Calculated properties

ilmenite-type LiNbO3 in R-3, Fe substituting for Li, 1 in 8 by r2SCAN+rVV10 -> total magnetization of the cell 3 Bohr magnetons, highest spin magnetic moment among all atomic sites 3.440 Bohr magnetons
Sc2V2GeSi in P4mm by HISS -> electronic density of states near the Fermi level (within about 0.4 eV) 0.405 states/eV per atom, electron spin polarization in an energy window around E_F 41.41 %, highest spin magnetic moment among all atomic sites 0.212 Bohr magnetons
TiTa4Mn5 in P4/mmm, (110) surface, 8.5 Å film by GGA-PBEsol -> E_vac − E_F 4.73 eV
Mg2Pd5Al in Pbam, (100) surface, 5.4 Å film by r²SCAN -> electronic density of states near the Fermi level (within about 0.2 eV) 0.357 states/eV per atom
BaPd₂Al₉ in P6/mmm, no. 191, neutral aluminum on the palladium site, 24-site supercell, all Δμ = 0 relative to the elemental phases by vdW-DF3-opt1 (remark: doubtful: it includes the strain energy of another functional's geometry) -> defect formation enthalpy ΔH_f 3.31 eV
InSb-IV in Cmcm, no. 63, tungsten at the indium position (site 1 of 2), 1 in every 12 substituted by MS-PBEl (remark: doubtful: the cells may differ in a second way, such as a distortion that only some of them made, so their differences needn't come from the stated change) -> electronic density of states near the Fermi level (within about 0.4 eV) 0.446 states/eV per atom
KHBr2 in P63/mmc, neutral H vacancy, 32-atom cell, from the pure elements by r²SCAN -> defect formation enthalpy ΔH_f 1.15 eV
chalcopyrite-type CuPN₂, bismuth at the copper position, 1 in every 8 substituted by N12-SX -> calculated largest energy gap near the Fermi level 1.787 eV, calculated E_gap (HOMO-LUMO) 0.488 eV, total magnetization of the cell 0.006 Bohr magnetons, highest spin magnetic moment among all atomic sites 0.002 Bohr magnetons
SnGe₃(110) surface in I4̄2d, no. 122, 8.3 Å thick hydrogen-passivated film by r²SCAN -> valence band maximum below the vacuum level 4.58 eV
Zn2SiO4 in I-42m by HSE -> calculated E_g (direct) 5.120 eV [experiment: Zn2SiO4 (willemite, R-3): band gap = 5.4 eV]
Ti6Pb2O in P-3m1, (10-10) surface, 5.1 Å film by HSE -> calculated energy gap 0.00 eV
SrLaNiO₄ in I4mm, no. 107 by r²SCAN -> electronic density of states near the Fermi level (within about 0.4 eV) 0.119 states/eV per atom, electron spin polarization in an energy window around E_F 93.02 %, highest spin magnetic moment among all atomic sites 1.012 Bohr magnetons
zinc-blende GaSb in F4̄3m, no. 216 by GGA-PBEsol -> cell volume per atom 28.6 Å3/atom
Ca₂Al₃Se₆ in C2/m, no. 12 by DFT-LDA -> formation energy from the elements -1.17 eV/atom
Cd₂Zn₅Te₇ in R3m, no. 160, neutral tellurium-site vacancy (site 4 of 7), 42-site supercell, all Δμ = 0 relative to the elemental phases by PET-MAD-S 1.6 (machine-learned potential) -> defect formation enthalpy ΔH_f 2.52 eV
Ti2NbRu6Al3 in P-3m1, (10-10) surface, 11.1 Å film by r²SCAN -> E_vac − E_F 4.19 eV
SnTe₅, film with its surfaces parallel to the (100) planes, with a thickness of about 11 Å by DFT-LDA -> E_vac − E_F 5.16 eV
LaAs₂(010) surface in P2₁/c, no. 14, thickness t = 3.4 Å by HSE -> calculated energy gap 0.00 eV
alpha-Cu₃V₂O₈, tin at the vanadium position, 1 in every 4 substituted by GGA-PBEsol (remark: doubtful: the moment doesn't fit the electron count, so bands are partly filled on this k-mesh) -> electronic density of states near the Fermi level (within about 0.4 eV) 0.324 states/eV per atom, electron spin polarization in an energy window around E_F -5.15 %, total magnetization of the cell 2.783 Bohr magnetons, highest spin magnetic moment among all atomic sites 0.510 Bohr magnetons
AuSnInSe₃(110) surface in Cmcm, no. 63, thickness t = 11.5 Å by r2SCAN+D3(BJ)-ATM -> EA 4.75 eV
Nb₅Ru₆Pt(001) surface in Immm, no. 71, thickness t = 12.7 Å by r²SCAN -> electronic density of states near the Fermi level (within about 0.2 eV) 0.686 states/eV per atom
Ba₂Ga₃Sn₅ in P4̄m2, no. 115, neutral barium-site vacancy, 30-site supercell, all Δμ = 0 relative to the elemental phases by r²SCAN -> defect formation enthalpy ΔH_f 2.75 eV
Co₈Ni₂Pt in C2/m, no. 12 by r²SCAN -> mean separation ⟨d⟩ between nickel and its 12 closest neighbors 2.483 angstrom, mean separation ⟨d⟩ between platinum and its 12 closest neighbors 2.564 angstrom
forsterite (Mg₂SiO₄) by HSE -> calculated energy gap 6.73 eV [experiment: optical gap = 7.5 eV (forsterite, single crystal, onset of absorption, possibly excitonic, band gap may be higher, optical transmission)]
Ti₃C₂N in C2/m, no. 12, molybdenum at the titanium position (site 2 of 2), 1 in every 15 substituted by GGA-PBEsol -> energy of substitution 1.99 eV
RuSn2 in I4/mcm, Pt substituting for Sn, 1 in 16 by GGA-PBEsol -> electronic density of states near the Fermi level (within about 0.4 eV) 0.661 states/eV per atom
Sn₂Ge₃Te₅(010) surface in Cm, no. 8, thickness t = 8.5 Å by HISS -> EA 3.90 eV
Cd₄S₃Te(112̄0) surface in R3m, no. 160, thickness t = 4.2 Å by GGA-PBEsol -> calculated energy gap 2.08 eV
MnCo₂InN in P2/m, no. 10 by PBEsol+DMFT (remark: not the ground state) -> largest lasting magnetic moment of any d shell in the paramagnetic regime 2.979 Bohr magnetons, largest instantaneous d-electron local moment 3.258 Bohr magnetons
GaP(001) surface in P4₂/mnm, no. 136, thickness t = 7.7 Å by HSE -> calculated E_g (direct) 2.373 eV [experiment: bulk GaP (F-43m): smallest direct gap = 2.78 eV (298 K, at zone centre)]
In7SnAs5Sb in P1, far pair by HSE (remark: doubtful: it includes the strain energy of another functional's geometry) -> energy of the pair relative to the two isolated defects -0.058 eV
GeS in P6₃mc, no. 186, two-dimensional structure, 3-layer by HSE (remark: doubtful) -> EA 6.06 eV [experiment: GeS (Pnma): electron affinity = 4.11 eV (photoemission ionisation energy minus band gap)]